First-principles data

Q: What does GFN1-xTB (tight binding) give for orthorhombic In8N7As (space group Fmm2, no. 42)?
A: The G_VRH is 26.15 GPa, the E_Hill is 69.94 GPa, the ν_VRH is 0.337, the hardness (Vickers, empirical estimate) is 3.949 GPa, the longitudinal wave velocity of the polycrystalline aggregate is 4.137 km s⁻¹ and the vt (polycrystal) is 2.050 km s⁻¹.

Task: estimate the PET-OMat-S (machine-learned potential) result for hexagonal Co6WNb (space group P-6m2, no. 187).
Answer: G_VRH 124.4 GPa, E_Hill 317.9 GPa, elastic modulus C11 419.5 GPa, elastic modulus C12 169.5 GPa, elastic modulus C13 129.9 GPa and elastic modulus C33 445.6 GPa

Task: estimate the PET-OMAD-S (machine-learned potential) result for diamond-cubic Ge (space group Fd-3m, no. 227).
Answer: G_VRH 39.38 GPa, E_Hill 98.08 GPa, elastic modulus C11 102.0 GPa, elastic modulus C12 45.32 GPa, elastic modulus C44 49.06 GPa and ν_VRH 0.245
When Ge (Fd-3m) is measured, the shear modulus is 54.8 GPa, the Young's modulus is 130 GPa, the C11 is 124 GPa (diamond, 298 K, ultrasound), the C12 is 47.9 GPa (single crystal, 293 K, ultrasonic), the C44 is 68.3 GPa (single crystal, 300 K) and the Poisson's ratio is 0.207 (isotropic average of measured elastic constants).

Q: What does SevenNet-l3i5 (machine-learned potential) give for tetragonal Al2CuCo2 (space group I4/mmm, no. 139)?
A: The G_VRH is 51.75 GPa, the E_Hill is 140.4 GPa, the elastic modulus C11 is 203.5 GPa, the elastic modulus C12 is 157.8 GPa, the elastic modulus C13 is 144.9 GPa and the elastic modulus C33 is 175.5 GPa.

Task: estimate the rigid-ion Morse (force field) result for tetragonal SnZrBa2O6 (space group P4/mmm, no. 123).
Answer: G_VRH 97.80 GPa, E_Hill 245.3 GPa, elastic modulus C11 292.9 GPa, elastic modulus C12 112.6 GPa, elastic modulus C13 89.91 GPa and elastic modulus C33 324.2 GPa

Q: What does PBE give for galena (PbS) (under 4 GPa)?
A: The G_VRH is 33.91 GPa, the E_Hill is 87.53 GPa, the elastic modulus C11 is 169.1 GPa, the elastic modulus C12 is 19.95 GPa, the elastic modulus C44 is 18.75 GPa and the ν_VRH is 0.290.
Experiment gives PbS (Fm-3m) at ambient pressure a C44 of 25 GPa (single crystal) and a Poisson's ratio of 0.27 (295 K, Voigt-Reuss-Hill average of measured elastic constants). Experiment gives PbS (galena, Fm-3m) at ambient pressure a shear modulus of 31.9 GPa (298 K, Voigt-Reuss-Hill average), a Young's modulus of 71.5 GPa and a C12 of 29.8 GPa (single crystal, 298 K). Experiment gives PbS (rock salt, Fm-3m) at ambient pressure a C11 of 127 GPa (300 K).

Task: estimate the GFN1-xTB (tight binding) result for monoclinic Al4PAs3 (space group Pc, no. 7).
Answer: G_VRH 30.61 GPa, E_Hill 79.92 GPa, highest phonon frequency at q = 0 for the cell used in the calculation 405.1 cm⁻¹ and relative energy E_rel (reference: I-42m ordering) 1.273 meV/atom

Q: What does EAM (force field) give for CoPt2Ni (space group Cmmm)?
A: The G_VRH is 61.04 GPa, the E_Hill is 167.9 GPa, the ν_VRH is 0.375, the longitudinal wave velocity of the polycrystalline aggregate is 4.297 km s⁻¹, the vt (polycrystal) is 1.922 km s⁻¹ and the elastic Debye temperature θD is 276.3 K.

Q: What does GFN1-xTB (tight binding) give for hexagonal ZrMo3S8 (space group P-6m2, no. 187) (remark: doubtful: it relaxed to a cell whose proportions differ from the given one's by over 8%)?
A: The G_VRH is 20.96 GPa, the E_Hill is 55.63 GPa, the elastic modulus C11 is 138.8 GPa, the elastic modulus C12 is 51.16 GPa and the elastic modulus C13 is 14.09 GPa.

Q: What does PBEsol give for zinc-blende AlP (space group F-43m)?
A: The G_VRH is 45.75 GPa, the E_Hill is 116.8 GPa, the elastic modulus C11 is 128.0 GPa, the elastic modulus C12 is 66.38 GPa and the elastic modulus C44 is 59.66 GPa.

Q: What does Tersoff (force field) give for rhombohedral Ge7Si3 (space group R3m, no. 160)?
A: The G_VRH is 56.82 GPa, the E_Hill is 138.4 GPa, the elastic modulus C11 is 165.2 GPa, the elastic modulus C12 is 44.45 GPa, the elastic modulus C13 is 36.30 GPa and the elastic modulus C33 is 172.5 GPa.

Q: What does PBE give for orthorhombic ZnSrO2 (space group Pnma, no. 62)?
A: The G_VRH is 49.91 GPa, the E_Hill is 126.4 GPa, the ν_VRH is 0.266, the longitudinal wave velocity of the polycrystalline aggregate is 5.383 km s⁻¹, the vt (polycrystal) is 3.038 km s⁻¹ and the elastic Debye temperature θD is 415.4 K.

Q: What does PET-OMAD-S (machine-learned potential) give for orthorhombic Nb2O5 (space group Pmmn, no. 59)?
A: The G_VRH is 49.65 GPa, the E_Hill is 134.6 GPa, the ν_VRH is 0.355, the longitudinal wave velocity of the polycrystalline aggregate is 6.987 km s⁻¹, the vt (polycrystal) is 3.313 km s⁻¹ and the elastic Debye temperature θD is 461.1 K.
In the lab, Nb2O5 (P2/m) shows a shear modulus of 58.5 GPa (polycrystal, 295 K, sonic resonance) and a Poisson's ratio of 0.32 (polycrystal, 295 K, sonic resonance). In the lab, Nb2O5 (phase not stated) shows a Young's modulus of 150 GPa (ceramic, 293 K, hot pressed, approximate).

Q: What does PET-OMat-S (machine-learned potential) give for trigonal Ge3S2Se (space group P-3m1, no. 164)?
A: The G_VRH is 34.10 GPa, the E_Hill is 85.51 GPa, the elastic modulus C11 is 100.5 GPa, the elastic modulus C12 is 27.85 GPa, the elastic modulus C13 is 44.29 GPa and the elastic modulus C33 is 86.75 GPa.

Task: estimate the PBEsol result for anti-Ruddlesden-Popper Ca4Sb2O (using the Ca4Bi2O cell parameters).
Answer: G_VRH 32.83 GPa, E_Hill 79.37 GPa, elastic modulus C11 96.95 GPa, elastic modulus C12 20.65 GPa and elastic modulus C13 23.79 GPa

Q: What does MACE-MPA-0 (machine-learned potential) give for Al5PAs2Sb2 (space group Cm)?
A: The G_VRH is 31.40 GPa and the E_Hill is 81.69 GPa.

Task: estimate the PBE result for rhombohedral AgHF2 (space group R-3m, no. 166).
Answer: G_VRH 4.98 GPa, E_Hill 14.29 GPa, elastic modulus C11 41.21 GPa, elastic modulus C12 30.74 GPa and elastic modulus C13 34.63 GPa

Q: What does PBE give for CdHgS2 (space group P-4m2)?
A: The G_VRH is 16.57 GPa, the E_Hill is 44.93 GPa, the elastic modulus C11 is 80.06 GPa, the elastic modulus C12 is 30.13 GPa and the elastic modulus C13 is 45.63 GPa.

Q: What does MACE-MPA-0+D3(BJ) (machine-learned potential) give for monoclinic Sn5CdO6 (space group Cm, no. 8)?
A: The G_VRH is 16.57 GPa, the E_Hill is 44.72 GPa and the ν_VRH is 0.350.

Q: What does PBEsol give for diamond cubic Si (space group Fd-3m, no. 227)?
A: The G_VRH is 61.22 GPa, the E_Hill is 150.8 GPa, the elastic modulus C11 is 156.2 GPa, the elastic modulus C12 is 62.36 GPa and the elastic modulus C44 is 73.17 GPa.
Measurements on it find a shear modulus of 66.2 GPa, a Young's modulus of 160 GPa (roughly), a C11 of 166 GPa (cubic, single crystal, 298 K), a C12 of 64 GPa (cubic, single crystal, 298 K, adiabatic) and a C44 of 80 GPa (cubic).

Q: What does SevenNet-0 (machine-learned potential) give for tetragonal ZnInMn6N2 (space group P4/mmm, no. 123)?
A: The G_VRH is 49.05 GPa, the E_Hill is 118.8 GPa, the elastic modulus C11 is 158.8 GPa, the elastic modulus C12 is 32.00 GPa, the elastic modulus C13 is 22.13 GPa and the elastic modulus C33 is 146.3 GPa.

Task: estimate the MACE-MPA-0 (machine-learned potential) result for trigonal HgZn3SeSTe2 (space group P3m1, no. 156).
Answer: G_VRH 15.13 GPa, E_Hill 40.60 GPa, elastic modulus C11 60.40 GPa, elastic modulus C12 34.64 GPa, elastic modulus C13 27.73 GPa and elastic modulus C33 85.02 GPa

Task: estimate the PBEsol result for trigonal ScGaCu2O4 (space group P-3m1, no. 164).
Answer: G_VRH 50.14 GPa, E_Hill 135.7 GPa, elastic modulus C11 215.6 GPa, elastic modulus C12 80.62 GPa and elastic modulus C13 108.9 GPa

Task: estimate the PET-MAD-S 1.6 (machine-learned potential) result for trigonal AlIn2ScN4 (space group P3m1, no. 156).
Answer: G_VRH 60.51 GPa, E_Hill 160.2 GPa, elastic modulus C11 236.8 GPa, elastic modulus C12 110.6 GPa, elastic modulus C13 106.7 GPa and elastic modulus C33 243.9 GPa

Task: estimate the PET-OMAD-S (machine-learned potential) result for trigonal Ga3PAs2 (space group P3m1, no. 156).
Answer: G_VRH 38.69 GPa, E_Hill 97.64 GPa, elastic modulus C11 128.6 GPa, elastic modulus C12 42.72 GPa, elastic modulus C13 33.93 GPa and elastic modulus C33 136.7 GPa

Task: estimate the GFN1-xTB (tight binding) result for monoclinic Al2PAs (space group Pm, no. 6).
Answer: G_VRH 33.23 GPa, E_Hill 85.88 GPa, ν_VRH 0.292, hardness (Vickers, empirical estimate) 5.018 GPa, longitudinal wave velocity of the polycrystalline aggregate 6.050 km s⁻¹ and vt (polycrystal) 3.278 km s⁻¹

Task: estimate the MACE-MPA-0 (machine-learned potential) result for trigonal In2CaSi2O8 (space group P-3c1, no. 165).
Answer: G_VRH 26.32 GPa, E_Hill 71.41 GPa, elastic modulus C11 128.5 GPa, elastic modulus C12 69.30 GPa, elastic modulus C13 60.45 GPa and elastic modulus C33 112.1 GPa

Task: estimate the GFN1-xTB (tight binding) result for rhombohedral AlIn3N4 (space group R3m, no. 160) (using the In3GaN4 cell parameters).
Answer: G_VRH 32.98 GPa, E_Hill 86.96 GPa, elastic modulus C11 127.0 GPa, elastic modulus C12 59.57 GPa, elastic modulus C13 52.83 GPa and elastic modulus C33 134.4 GPa

Task: estimate the PET-OMAD-S (machine-learned potential) result for monoclinic Mg6SSe5 (space group Cm, no. 8).
Answer: G_VRH 12.20 GPa, E_Hill 33.73 GPa, ν_VRH 0.382, longitudinal wave velocity of the polycrystalline aggregate 4.538 km s⁻¹, vt (polycrystal) 1.982 km s⁻¹ and elastic Debye temperature θD 226.3 K

Task: estimate the PET-OMAD-S (machine-learned potential) result for WC-type NbN (space group P-6m2, no. 187).
Answer: G_VRH 187.1 GPa, E_Hill 463.4 GPa, elastic modulus C11 512.3 GPa, elastic modulus C12 173.7 GPa, elastic modulus C13 155.7 GPa and elastic modulus C33 679.1 GPa
In the lab, NbN (hexagonal epsilon, P63/mmc) shows a shear modulus of 201 GPa (ceramic, 300 K, ultrasonic measurements). In the lab, NbN (hexagonal) shows a Young's modulus of 480 GPa.

Q: What does SevenNet-l3i5 (machine-learned potential) give for orthorhombic Ti2WVO8 (space group Pmmm, no. 47) (remark: doubtful: it relaxed to a cell whose proportions differ from the given one's by over 8%)?
A: The G_VRH is 71.87 GPa, the E_Hill is 194.6 GPa, the ν_VRH is 0.354, the longitudinal wave velocity of the polycrystalline aggregate is 7.451 km s⁻¹, the vt (polycrystal) is 3.543 km s⁻¹ and the elastic Debye temperature θD is 532.2 K.

Q: What does EAM (force field) give for rhombohedral Ni3Pd2 (space group R-3m, no. 166)?
A: The G_VRH is 50.86 GPa, the E_Hill is 136.8 GPa, the elastic modulus C11 is 229.2 GPa, the elastic modulus C12 is 111.6 GPa, the elastic modulus C13 is 96.81 GPa and the elastic modulus C33 is 251.1 GPa.